crystal & space group & system & method & result & experiment \\
\hline
zinc hafnium oxide Zn$_2$HfO$_4$ & I4$_1$/amd & nitrogen substituting for oxygen (NO), 1 of 16 replaced & DFT-PBEsol & lattice parameter along the a axis 6.110 angstrom; unit cell dimension c 8.677 angstrom; average nearest-neighbor distance at the 4-coordinate dopant site 2.042 angstrom; relative change in volume per atom 0.132 % & - \\
Ti3Mo3C2P4 & P-3m1 & - & DFT-r2SCAN & lattice parameter along the a axis 3.168 angstrom; unit cell dimension c 18.41 angstrom & - \\
W4S3Se5 & P3m1 & Mo substituting for W (site 4 of 4), 1 in 12 & PBE+D3(BJ) & lattice parameter along the a axis 3.229 angstrom; unit cell dimension c 25.03 angstrom; average nearest-neighbor distance at the 6-coordinate dopant site 2.520 angstrom; relative change in volume per atom -0.050 % & - \\
nevskite (BiSe) & P-3m1 & - & rev-vdW-DF2 & lattice parameter along the a axis 4.245 angstrom; unit cell dimension c 22.98 angstrom & a = 5.99 Å (298 K) \\
ordered Ba$_{0.5}$Ca$_{0.5}$Al$_4$ & Cmmm & potassium substituting for barium (KBa), 1 of 4 replaced & DFT-PBE & lattice parameter along the a axis 6.278 angstrom; b-axis lattice constant 11.36 angstrom; unit cell dimension c 6.277 angstrom; average nearest-neighbor distance at the 16-coordinate dopant site 3.493 angstrom; relative change in volume per atom -0.524 % & - \\
silver lead oxide Ag$_5$Pb$_2$O$_6$ & P$\bar{3}$1m & - & DFT-PBEsol & lattice parameter along the a axis 5.913 angstrom; unit cell dimension c 6.428 angstrom & a = 5.932, c = 6.41 Å (hexagonal layered, Kagome silver layers, powder, diffraction) \\
Pb2SnS2Te & I4mm & - & DFT-PBE & lattice parameter along the a axis 4.282 angstrom; unit cell dimension c 20.18 angstrom; density ρ 6.508 g/cm^3; average nearest-neighbor distance 2.855 angstrom; average nearest-neighbor distance around Te (CN = 5) 3.195 angstrom & - \\
MnPdNi6 & P4/mmm & Zn substituting for Ni (next to 4 Mn and 8 Ni), 4.17% Zn & DFT-PBEsol & lattice parameter along the a axis 3.563 angstrom; unit cell dimension c 7.086 angstrom; average nearest-neighbor distance at the 12-coordinate dopant site 2.514 angstrom; relative change in volume per atom 0.700 % & - \\